C4H12Cl2PtS2 (P21/c), at 1 GPa by PET-MAD-S 1.6+D3(BJ) (machine-learned potential) → atomic volume 10.5 Å^3/atom
MgZrN2 (I41/amd) by BEEF-vdW → calculated lowest direct bandgap 0.721 eV
C4Cl4S3 (P-1) by r2SCAN+D3(BJ) → a 7.523 Å, lattice constant b 7.872 Å, unit-cell parameter c 8.579 Å, theoretical density 2.083 g cm⁻³, mean distance to the closest neighbouring atom 1.656 Å, shortest Cl–X distance (X in the first shell) 1.690 Å
Sc2Ga2SnO8 (C2/m) by vdW-DF2 (remark: doubtful: it includes the strain energy of another functional's geometry) → ΔHf -2.54 eV atom⁻¹
Tl2MnSiTe4 (I-42m) by TPSSh → calculated bandgap energy 1.11 eV
In7AlP8 (Amm2) by r2SCAN → ΔHf -0.42 eV atom⁻¹
InAl7As7Sb (Cm) by HSE06 → calculated lowest direct bandgap 1.904 eV
delafossite CuGaO2 (R-3m), +0.75% uniaxial strain along [11-20] by HSE06 → calculated lowest direct bandgap 3.770 eV, strain energy 0.338 meV atom⁻¹, tension-positive uniaxial stress 1.557 GPa [experiment: CuGaO2 (Pna21): optical gap = 1.47 eV (at an unstated temperature, by diffuse reflectance, on a powder)]
Fe2Ni3Ge (P-3m1) by PBEsol → magnetization M 0.97 μB per atom
YFe2 (Fd-3m) by PET-OMat-S (machine-learned potential) → wavenumber of the lowest-lying optical phonon at the Brillouin zone centre (negative if imaginary) 139.6 1/cm
Sr2Au6Sn (C2/m) by r2SCAN (remark: doubtful) → unit-cell parameter c 6.157 Å
Ti5Al2C3 (R-3m) by PBEsol → atomic volume 12.9 Å^3/atom
FeRhPt (I4mm) by PBEsol+DMFT (remark: not the ground state) → maximum long-time d-shell magnetic moment in the paramagnetic phase 2.245 Bohr magnetons, largest equal-time local magnetic moment of any d shell 2.635 Bohr magnetons
AuAgCl6 (P312), +2.25% biaxial strain in the (0001) plane, other dimensions held by r2SCAN → strain energy 3.882 meV atom⁻¹, avg. in-plane stress (+ = tension) 1.346 GPa
In3Al4AsSb6 (R3m) by PET-OMAD-S (machine-learned potential) → wavenumber of the lowest-lying optical phonon at the Brillouin zone centre (negative if imaginary) 23.95 1/cm
Fe2AlB2 (Cmmm), +0.8% biaxial strain in the (001) plane by r2SCAN → average DOS within approximately ±0.2 eV of the Fermi level 0.182 states/eV per atom, electron spin polarization in an energy window around EF 29.27 %, largest on-site spin moment 1.569 Bohr magnetons [experiment: unstrained Fe2AlB2 (orthorhombic Fe2AlB2 type, Cmmm): ordered moment = 1.4 μB (for Fe, neutron powder diffraction)]
Co9Cu5 (Amm2), +3.6% biaxial strain in the (001) plane by PBEsol → a 4.162 Å, lattice constant b 17.82 Å, unit-cell parameter c 4.208 Å, theoretical density 9.025 g cm⁻³, mean distance to the closest neighbouring atom 2.438 Å, shortest Cu–X distance (X in the first shell) 2.439 Å
chalcopyrite ZGP, +3% uniaxial strain along [110] by PBEsol → strain energy 6.733 meV atom⁻¹, tension-positive uniaxial stress 3.660 GPa
NbW3C4 (Fmm2) by r2SCAN+rVV10 → calculated bandgap energy 0.00 eV
Sr2Ni6Sn (C2/m), -0.5% uniaxial strain along [100] by r2SCAN+SOC → average DOS within approximately ±0.2 eV of the Fermi level 0.848 states/eV per atom
Al2GeS (I-42d), at 4 GPa by r2SCAN → me* 0.30 m_0
Pt3Rh2Al (Cmmm), on the lattice of Pt3Cu2Al by PBEsol → K0 324 GPa
cubic lead titanium oxide (Pm-3m) by RPA@r2SCAN → ΔHf -2.47 eV atom⁻¹ [experiment: PbTiO3 (macedonite, P4mm): formation enthalpy = -1198.7 kJ/mol (298.15 K)]
FePt2Ni (P4/mmm), -1.5% biaxial strain in the (001) plane by r2SCAN → magnetization M 1.28 μB per atom